AlAsGeSe (space group P3m1) / MACE-MPA-0+D3(BJ) (machine-learned potential) (remark: without LO-TO splitting) / highest Γ-point phonon frequency: 383 1/cm
Ag5Pb (space group R32) / DFT-r2SCAN (remark: without LO-TO splitting) / highest Γ-point phonon frequency: 142 1/cm
tetragonal GaTiLu (space group P4/nmm) / DFT (LDA) / near-Fermi-level density of states (DOS, window half-width ≈ 0.2 eV): 1.073 states/eV per atom
B4 zinc(II) oxide, +0.8% biaxial strain in the (11-20) plane / DFT-PBEsol / cell volume per atom: 11.9 A^3/atom [expt.: unstrained ZnO (P63mc): volume 11.90 Å³/atom (298 K, diffraction)]
tetragonal Au3SbSe4 (space group I-42m) / DFT-r2SCAN / mass density: 7.912 g cm⁻³ / mean nearest-neighbour distance: 2.589 Å / a-axis lattice constant: 6.011 Å / c-axis length: 11.95 Å / average distance from the Au site to its 4 nearest neighbors: 2.583 Å
MgHfPtZn (space group F-43m), at 5 GPa / PBEsol+SOC / softest optical mode frequency at q = 0 (negative if unstable): 107.8 1/cm
orthorhombic TlAgTe (space group Pnma) / DFT-PBEsol / incompressibility: 46 GPa
rhombohedral AuIr3 (space group R-3m) / HSE03 / calculated band gap: 0.00 eV